According to DFT-r2SCAN, Nb2B3 (space group Cmcm, No. 63) has an electron-phonon interaction constant λ_el-ph of 0.41, a percentage of the electron-phonon coupling constant λ from the three lowest branches of 21 %, a T_c of 0.80 K, an anisotropic superconducting transition temperature of 0.95 K, a McMillan T_c of 0.93 K and an Allen–Dynes T_c of 0.94 K.

According to DFT-r2SCAN, HfZrC2 (space group R-3m) has an electron-phonon interaction constant λ_el-ph of 0.19, a percentage of the electron-phonon coupling constant λ from the three lowest branches of 22 %, a T_c of 0.00 K, an anisotropic superconducting transition temperature of 0.00 K, a Sommerfeld constant γ including the electron-phonon factor (1 + λ) of 1.4 mJ/(K² mol of formula units) and a N(E_F) for both spins of 0.12 per eV per atom.

According to DFT-r2SCAN, ZrAl3-type MgPd3 has an electron-phonon interaction constant λ_el-ph of 0.36, a percentage of the electron-phonon coupling constant λ from the three lowest branches of 37 %, a T_c of 0.00 K, an anisotropic superconducting transition temperature of 0.14 K, a Sommerfeld constant γ including the electron-phonon factor (1 + λ) of 14 mJ/(K² mol of formula units) and a N(E_F) for both spins of 1.09 per eV per atom.

At the DFT-r2SCAN level, YSc4Pd5 (space group P4/mmm, No. 123) shows an electron-phonon interaction constant λ_el-ph of 0.30, a percentage of the electron-phonon coupling constant λ from the three lowest branches of 22 %, a T_c of 0.00 K, an anisotropic superconducting transition temperature of 0.00 K, a Sommerfeld constant γ including the electron-phonon factor (1 + λ) of 16 mJ/(K² mol of formula units) and a N(E_F) for both spins of 0.53 per eV per atom.

At the DFT-r2SCAN level, TiNbMo (space group P3m1, No. 156) shows an electron-phonon interaction constant λ_el-ph of 0.78, a percentage of the electron-phonon coupling constant λ from the three lowest branches of 46 %, a T_c of 6.7 K, an anisotropic superconducting transition temperature of 7.1 K, a McMillan T_c of 7.2 K and an Allen–Dynes T_c of 7.5 K.

According to DFT-r2SCAN, Hf5ZnSb3 (space group P63/mcm, No. 193) has an electron-phonon interaction constant λ_el-ph of 0.32, a percentage of the electron-phonon coupling constant λ from the three lowest branches of 10 %, a T_c of 0.00 K, an anisotropic superconducting transition temperature of 0.00 K, a Sommerfeld constant γ including the electron-phonon factor (1 + λ) of 11 mJ/(K² mol of formula units) and a N(E_F) for both spins of 0.41 per eV per atom.

According to PBEsol+SOC, HfRuPtZn (space group F-43m, No. 216) has an electron-phonon interaction constant λ_el-ph of 0.06, a percentage of the electron-phonon coupling constant λ from the three lowest branches of 51 %, a T_c of 0.00 K, an anisotropic superconducting transition temperature of 0.00 K, a Sommerfeld constant γ including the electron-phonon factor (1 + λ) of 0.92 mJ/(K² mol of formula units) and a N(E_F) for both spins of 0.09 per eV per atom.

According to DFT-r2SCAN, Ti2MnRh (space group P4/mmm, No. 123) has an electron-phonon interaction constant λ_el-ph of 0.08, a percentage of the electron-phonon coupling constant λ from the three lowest branches of 35 %, a T_c of 0.00 K, an anisotropic superconducting transition temperature of 0.00 K, a Sommerfeld constant γ including the electron-phonon factor (1 + λ) of 1.9 mJ/(K² mol of formula units) and a N(E_F) for both spins of 0.18 per eV per atom.

At the DFT-r2SCAN level, HfNb15 (space group Pm-3m) shows an electron-phonon interaction constant λ_el-ph of 1.87, a percentage of the electron-phonon coupling constant λ from the three lowest branches of 26 %, a T_c of 18 K, an anisotropic superconducting transition temperature of 19 K, a McMillan T_c of 15 K and an Allen–Dynes T_c of 17 K.

At the PBEsol+SOC level, ThRuSi3 (space group I4mm, No. 107) shows an electron-phonon interaction constant λ_el-ph of 0.38, a percentage of the electron-phonon coupling constant λ from the three lowest branches of 21 %, a T_c of 0.24 K, an anisotropic superconducting transition temperature of 0.25 K, a McMillan T_c of 0.29 K and an Allen–Dynes T_c of 0.29 K.

According to DFT-r2SCAN, La3SnO (space group Pm-3m, No. 221) has an electron-phonon interaction constant λ_el-ph of 0.77, a percentage of the electron-phonon coupling constant λ from the three lowest branches of 28 %, a T_c of 4.2 K, an anisotropic superconducting transition temperature of 4.3 K, a McMillan T_c of 4.5 K and an Allen–Dynes T_c of 4.7 K.

At the DFT-r2SCAN level, Hf2GaC (space group P63/mmc) shows an electron-phonon interaction constant λ_el-ph of 0.29, a percentage of the electron-phonon coupling constant λ from the three lowest branches of 36 %, a T_c of 0.00 K, an anisotropic superconducting transition temperature of 0.11 K, a Sommerfeld constant γ including the electron-phonon factor (1 + λ) of 3.2 mJ/(K² mol of formula units) and a N(E_F) for both spins of 0.26 per eV per atom.

According to DFT-r2SCAN, TbNi2Si2 (space group I4/mmm, No. 139) has an electron-phonon interaction constant λ_el-ph of 0.41, a percentage of the electron-phonon coupling constant λ from the three lowest branches of 26 %, a superconducting T_c without 4f moments of 0.44 K, a superconducting transition temperature from an anisotropic calculation without 4f moments of 0.60 K, a McMillan T_c neglecting 4f magnetic moments of 0.51 K and an Allen–Dynes T_c neglecting 4f magnetic moments of 0.52 K.

At the DFT-r2SCAN level, CaAu4Cd2 (space group I4/mmm) shows an electron-phonon interaction constant λ_el-ph of 0.35, a percentage of the electron-phonon coupling constant λ from the three lowest branches of 30 %, a T_c of 0.00 K, an anisotropic superconducting transition temperature of 0.00 K, a Sommerfeld constant γ including the electron-phonon factor (1 + λ) of 6.5 mJ/(K² mol of formula units) and a N(E_F) for both spins of 0.29 per eV per atom.

At the DFT-r2SCAN level, Cu3Au-type Zr3In shows an electron-phonon interaction constant λ_el-ph of 0.43, a percentage of the electron-phonon coupling constant λ from the three lowest branches of 36 %, a T_c of 0.45 K, an anisotropic superconducting transition temperature of 0.50 K, a McMillan T_c of 0.52 K and an Allen–Dynes T_c of 0.53 K.

According to DFT-r2SCAN, Pd4Se (space group P-421c, No. 114) has an electron-phonon interaction constant λ_el-ph of 0.30, a percentage of the electron-phonon coupling constant λ from the three lowest branches of 20 %, a T_c of 0.00 K, an anisotropic superconducting transition temperature of 0.00 K, a Sommerfeld constant γ including the electron-phonon factor (1 + λ) of 6.7 mJ/(K² mol of formula units) and a N(E_F) for both spins of 0.44 per eV per atom. When it is measured, the superconducting temperature is 0.42 K.

According to DFT-r2SCAN, CaRh6As4 (space group P-6m2, No. 187) has an electron-phonon interaction constant λ_el-ph of 0.52, a percentage of the electron-phonon coupling constant λ from the three lowest branches of 19 %, a T_c of 1.4 K, an anisotropic superconducting transition temperature of 1.5 K, a McMillan T_c of 1.6 K and an Allen–Dynes T_c of 1.6 K.

According to DFT-r2SCAN, SmRu2B2 (space group Fddd, No. 70) has an electron-phonon interaction constant λ_el-ph of 0.37, a percentage of the electron-phonon coupling constant λ from the three lowest branches of 29 %, a superconducting T_c without 4f moments of 0.15 K, a superconducting transition temperature from an anisotropic calculation without 4f moments of 0.25 K, a McMillan T_c neglecting 4f magnetic moments of 0.18 K and an Allen–Dynes T_c neglecting 4f magnetic moments of 0.19 K.

According to PBEsol+SOC, YPt2In (space group P63/mmc, No. 194) has an electron-phonon interaction constant λ_el-ph of 0.43, a percentage of the electron-phonon coupling constant λ from the three lowest branches of 21 %, a T_c of 0.32 K, an anisotropic superconducting transition temperature of 0.35 K, a McMillan T_c of 0.37 K and an Allen–Dynes T_c of 0.38 K.

At the PBEsol+SOC level, ZrAuGa (space group P-6m2, No. 187) shows an electron-phonon interaction constant λ_el-ph of 0.29, a percentage of the electron-phonon coupling constant λ from the three lowest branches of 31 %, a T_c of 0.00 K, an anisotropic superconducting transition temperature of 0.00 K, a Sommerfeld constant γ including the electron-phonon factor (1 + λ) of 3.4 mJ/(K² mol of formula units) and a N(E_F) for both spins of 0.37 per eV per atom.

According to PBEsol+SOC, Heusler Rh2CuSn has an electron-phonon interaction constant λ_el-ph of 0.10, a percentage of the electron-phonon coupling constant λ from the three lowest branches of 54 %, a T_c of 0.00 K, an anisotropic superconducting transition temperature of 0.00 K, a Sommerfeld constant γ including the electron-phonon factor (1 + λ) of 4.4 mJ/(K² mol of formula units) and a N(E_F) for both spins of 0.42 per eV per atom.

According to PBEsol+SOC, AuSn (space group Pnma, No. 62) has an electron-phonon interaction constant λ_el-ph of 0.74, a percentage of the electron-phonon coupling constant λ from the three lowest branches of 29 %, a T_c of 2.3 K, an anisotropic superconducting transition temperature of 2.4 K, a McMillan T_c of 2.6 K and an Allen–Dynes T_c of 2.7 K. As measured, AuSn (B8_1, P63/mmc) has a superconducting temperature of 1.25 K.

At the DFT-r2SCAN level, Mo2C (space group P-31m, No. 162) shows an electron-phonon interaction constant λ_el-ph of 1.03, a percentage of the electron-phonon coupling constant λ from the three lowest branches of 24 %, a T_c of 15 K, an anisotropic superconducting transition temperature of 15 K, a McMillan T_c of 16 K and an Allen–Dynes T_c of 17 K. Experiment gives Mo2C (Pbcn) an electron–phonon coupling constant of 0.51 (polycrystal, by McMillan's formula, inverted McMillan formula). Experiment gives Mo2C (phase not stated) a superconducting temperature of 2.78 K (possibly carbon-deficient).

According to DFT-r2SCAN, Zr5C4N (space group R-3m, No. 166) has an electron-phonon interaction constant λ_el-ph of 0.37, a percentage of the electron-phonon coupling constant λ from the three lowest branches of 8 %, a T_c of 0.37 K, an anisotropic superconducting transition temperature of 0.39 K, a McMillan T_c of 0.45 K and an Allen–Dynes T_c of 0.46 K.